Computed values

Within DFT (PBEsol), trigonal SbGa5P3As3 [#156] (at p = 4.5 GPa) is found to have a computed band gap of 0.00 eV. Experiment gives AuScGe (P63mc) a volume of 18.34 Å³/atom (diffraction). Within DFT (PBE), tetragonal AuScGe [#93] is found to have a volume of 22.0 Å³ per atom. Within PET-OMat-S (machine-learned potential), YSc2N3 [Cmcm] is found to have a shear modulus (Hill average) of 65.63 GPa and a Young's modulus (Hill average) of 171.3 GPa. hexagonal Laves phase Fe2Ti (-2.4% biaxial strain parallel to (0001)) was studied in DFT-LDA, where its strain normal to the (0001) plane equals 2.055 %. Within PET-OMat-S (machine-learned potential), double perovskite NbScBa2O6 [#225] is found to have a volume of 14.5 Å³ per atom. Heusler SnAg2Li [#225] was studied in DFT (PBEsol), where its density of states within about 0.2 eV of the Fermi level equals 0.231 states/eV per atom, its mean Fermi velocity equals 11.96 10⁵ m/s, its shear modulus (Hill average) equals 21.00 GPa, its Young's modulus (Hill average) equals 57.59 GPa, its elastic constant C11 equals 81.95 GPa and its elastic constant C12 equals 70.99 GPa. Within PBE+D3(BJ), CsAuF2 [R-3m] (on the lattice of CsAgF2) is found to have an electron effective mass of 0.55 electron masses. rhombohedral AgBiO2 [#166] was studied in SevenNet-l3i5 (machine-learned potential), where its bulk modulus equals 91 GPa.